First-principles data

ZnSb₃O₈ (space group Immm, no. 71) | DFT-r2SCAN | crystallographic density Dx: 6.47 g/cm^3 | E_hull (compound itself excluded from the hull): 82 meV per atom | cohesive energy of the solid: 4.15 eV per atom | DOS at the Fermi level: 0.10 per eV per atom
Y4C2F (space group Imma) | DFT-r2SCAN | bulk modulus K: 84 GPa
TiSCl (space group Pmmn, no. 59) | r2SCAN+rVV10 | magnetization M: 0.00 μ_B/atom
ordered ZnSe₀.₅S₀.₅(112̄0) (space group R3m, no. 160) | r2SCAN+rVV10 | surface energy σ: 0.59 J m-2
Pt₂TiO₆ (space group P4₂/mnm, no. 136), temperature: 300, grain: 50 | Boltzmann equation in PET-MAD, on a structure that the potential relaxed and DFT didn't | direction-averaged κL for 50 nm grains at room temperature from the phonon BTE with an MLIP: 11.61 W/mK
SiP₃H (space group R3, no. 146) | DFT-r2SCAN | bulk modulus K: 45 GPa
La₃Al₂O₇ (space group I4/mmm, no. 139) | r2SCAN+rVV10 | transparency bandwidth above the lowest plasmon energy: 0.07 eV | width of the energy window where the principal components of Re ε differ in sign: 0.44 eV | C*: 10 | lightness index L*: 38 | color coordinate a*: 8 | b* (yellowness/blueness): -7
Hf₂ZrB₂C₂ (space group R3m, no. 160) | DFT-r2SCAN | magnetization M: 0.00 μ_B/atom
CuVO₃ (space group R3c, no. 161), gap: HSE06, wavelength: 240, period: 100, width: 30, height: 150 | r2SCAN+U with the gap of HSE06, with independent particles | n (film, λ = 240 nm): 2.73 | k_film(240 nm): 1.45
Sr₃Ga₂As₄ (space group C2/c, no. 15) | r2SCANh, of the electrons alone, at long wavelengths | double refraction: 0.208 | index of refraction: 2.943
2H-AgAlO₂ | DFT-r2SCAN | computed smallest valence-to-conduction band separation at the same k-point: 3.00 eV
Pd₂Cu₂H₃ (space group Cmmm, no. 65) | DFT-PBEsol | G-modulus: 47 GPa | Young's modulus: 130 GPa
Cs2ZnBr4 (space group Pnma) | r2SCAN+rVV10 | V/N: 36.8 Å³/atom [measured: volume 38.24 Å³/atom (diffraction)]
Ra₆LuAc(BO₃)₆ (space group R3̄, no. 148) | PBE0 | computed energy gap: 6.31 eV
Be₂PN₃ (space group Cmc2₁, no. 36), temperature: 300 | DFT-r2SCAN | lattice contribution to the c-axis thermal conductivity at room temperature from Boltzmann transport theory at the r2SCAN level: 137.37 W/mK
PON (space group Cc) | DFT-r2SCAN | V/N: 11.7 Å³/atom
Sc₃SeS₃ (space group Cm, no. 8) | G0W0 from r2SCAN | hot-electron lifetime at 2 eV (G0W0): 1.5 fs | G0W0 electron inelastic mean free path at 2 eV: 0.2 nm | G0W0 electron inelastic mean free path at 5 eV: 0.9 nm | G0W0 hole lifetime at 2 eV: 14.5 fs | hot-hole inelastic mean free path λh at 2 eV from one-shot GW: 4.0 nm
TaReSi₄ (space group P4/mmm, no. 123), spin-orbit: if heavy | the Boltzmann equation for a metal (r2SCAN, scaled by Ziman's formula, with PBEsol's spin-orbit correction) | electrical resistivity due to phonon scattering at 77 K in the Ziman approximation, using r2SCAN with any correction for spin-orbit interaction: 2.64 micro-ohm cm
Mg2CdZnSi3As6S (space group P1) | r2SCANh (remark: without LO-TO splitting) | highest optical phonon frequency at Γ: 412 cm⁻¹
NaAu₃Hf₂O₆(100) (space group C2/m, no. 12) | DFT-r2SCAN | ionization potential: 5.32 eV
AuSe (space group C2/m, no. 12) | r2SCAN+D4 | G-modulus: 11 GPa | Young's modulus: 30 GPa
Be₃GeP₂S₂ (space group P4̄m2, no. 115) | DFT-r2SCAN | crystallographic density Dx: 2.93 g/cm^3 | E_hull (compound itself excluded from the hull): 30 meV per atom | cohesive energy of the solid: 4.25 eV per atom
ScCr(BO3)2 (space group R-3) | DFT-r2SCAN | G-modulus: 101 GPa | Young's modulus: 257 GPa
ScIn(OCN)₂(OH)₄ (space group P1, no. 1) | DFT-HSE06 | V/N: 12.8 Å³/atom